tetragonal AlRh5Ti4(110) surface (P4/mmm), slab thickness = 8.2 Å by HSE06 → computed band gap 0.00 eV
In4AlAsSb4 (Imm2) by HSE06 → computed band gap 0.50 eV
gadolinium monophosphide, (001)-oriented film, ~8 Å thick by HSE06 → computed band gap 0.00 eV
monoclinic Cs2I5Li3 (C2/m) by HSE06 → computed band gap 4.86 eV
rhombohedral Ni3Sn2(10-11) surface (R-3m), slab thickness = 13.2 Å by HISS → computed band gap 0.00 eV
HfZr3Pd2 (P4mm), (110) surface, 9.3 Å film by HSE06 → computed band gap 0.00 eV
Y4Au3Zn (P4/mmm), (110) surface, 5.0 Å film by HSE12s → computed band gap 0.00 eV
tetragonal Fe4NiPt4(110) surface (I4/mmm), slab thickness = 11.4 Å by HISS → computed band gap 0.00 eV
Ag2AuVS4 (I-42m), (100) surface, 8.3 Å film by HSEsol+SOC → computed band gap 0.65 eV
rhombohedral Nb2O11W2 (R-3m), freestanding sheet, layer count 1 by HSE06+D3 → computed band gap 3.83 eV
monoclinic CdI6Sn2 (C2/m), freestanding sheet, 2L by HSE06+D3 → computed band gap 2.55 eV
tetragonal Cu2HfPd5(100) surface (I4/mmm), slab thickness = 10.0 Å by HSE06 → computed band gap 0.00 eV
BaPd2Sb2, (100) film, about 7 Å thick, with Pt for the outermost Pd by HSEsol → computed band gap 0.00 eV
monoclinic InNa5S4(100) surface (P2_1/m), slab thickness = 13.4 Å by r²SCAN+D3(BJ) → computed band gap 2.32 eV
hexagonal Bi2GeZr6(10-10) surface (P-62m), slab thickness = 13.2 Å by HISS → computed band gap 0.00 eV
orthorhombic Ba2Pt3 (Cmce) by BEEF-vdW → computed band gap 0.00 eV
monoclinic BaCuSn(010) surface (C2/m), slab thickness = 8.7 Å by HSE06 → computed band gap 0.00 eV
hexagonal CoIrTa(10-10) surface (P6_3/mmc), slab thickness = 11.0 Å by HSE06 → computed band gap 0.00 eV
Nb2CN (P3m1), (11-20) surface, 4.6 Å film by r2SCAN → computed band gap 0.00 eV
trigonal diantimony tritelluride (P-3m1), freestanding sheet, 3L by SCAN+rVV10 → computed band gap 0.44 eV [observed: bulk Sb2Te3 (rhombohedral tetradymite-type, R-3m): band gap = 0.26 eV (4.2 K, tunnelling spectroscopy)]
tetragonal Cu2LaP2(100) surface (P4/nmm), slab thickness = 8.4 Å by HSE06 → computed band gap 0.00 eV
monoclinic strontium tungsten oxide(010) surface (P2/c), slab thickness = 11.6 Å by HSE06 → computed band gap 5.42 eV
triclinic Bi2Cl8SeTe3 (P1) by M06-HF → computed band gap 5.67 eV
monoclinic Cu2GeSSe2 (Cm) by HSE06 → computed band gap 0.00 eV
orthorhombic AgO8ScTe2 (Cmmm) by HSE06 → computed band gap 0.84 eV
Sn3Pb3O8 (Pm) by mBJ → computed band gap 0.39 eV
tetragonal AlCuGaLiSe4 (I-4) by r2SCAN → computed band gap 1.25 eV
Heusler AlNi2Ta(110) surface, slab thickness = 10.5 Å by HSEsol+SOC → computed band gap 0.00 eV [observed: bulk AlNi2Ta (Heusler, Fm-3m): band gap = 0 eV (a metal, no gap)]
FeNi2 (Cmcm), (001) surface, 5.2 Å film by PBEsol+DMFT → computed band gap 0.00 eV
HgZn2Te3 (I-4m2) by r2SCAN → computed band gap 0.83 eV
orthorhombic PtSi2Zr2(100) surface (Immm), slab thickness = 3.8 Å by PBEsol → computed band gap 0.00 eV
tetragonal Ba2SeTe(110) surface (P4/mmm), slab thickness = 13.5 Å by PBEsol → computed band gap 1.64 eV